Crystal; Symmetry; System; Method; Remark; Result; measured
BaCaTe2; P4/mmm; on the lattice of SrCaTe2; M11; -; computed band gap 6.40 eV; -
BiY3O4Se2; Amm2, no. 38; -; HSE06; -; volume 17.7 Å³ per atom; -
scandium monosilicide; Cmcm, no. 63; keeping the YSi lattice; r2SCAN; -; lowest optical phonon at the zone centre (negative if imaginary) 148.7 cm⁻¹; -
ordered Si0.5Ge0.375Sn0.125; Cm, no. 8; -2% biaxial strain parallel to (001); PET-OMAD-S (machine-learned potential); without LO-TO splitting; highest zone-center phonon frequency 488 cm⁻¹; -
BaNaAs; P4/nmm, no. 129; -; PET-OMat-S (machine-learned potential); -; "lowest optical phonon at the zone centre (negative if imaginary) 63.42 cm⁻¹; mean lattice thermal conductivity at 300 K 1.478 W/(m K); lattice thermal conductivity across the c axis at 300 K 1.652 W/(m K); lattice thermal conductivity along the c axis at 300 K 1.131 W/(m K); mean lattice thermal conductivity at 300 K with a single isotope of each element 1.480 W/(m K)"; -
SnZrO4; Cmmm, no. 65; pressure: 4 GPa; r2SCAN; -; computed smallest direct gap 2.962 eV; -
KAuSi2; P4/mmm; -; rSCAN; -; mean electron effective mass 0.39 electron masses; -
Ti5MoSb2; P-4m2; -; PET-OMat-S (machine-learned potential); -; volume 17.4 Å³ per atom; -
ordered LiAlS0.5Se1.5; C2, no. 5; -; r²SCAN+D3(BJ)-ATM; -; mean electron effective mass 0.41 electron masses; -
β-gallium sesquioxide; -; -; evGW0@PBEsol; -; computed smallest direct gap 4.417 eV; smallest direct gap 4.9 eV (β, ARPES)
selenious anhydride; P42/mbc, no. 135; -; r²SCAN+D3(BJ); -; volume 14.7 Å³ per atom; volume 14.58 Å³/atom (139 K, diffraction)
zinc telluride; P6422, no. 181; +1.2% biaxial strain parallel to (11-20); r2SCAN; -; computed smallest direct gap 0.982 eV; unstrained ZnTe (F-43m): band gap 2.3 eV (300 K)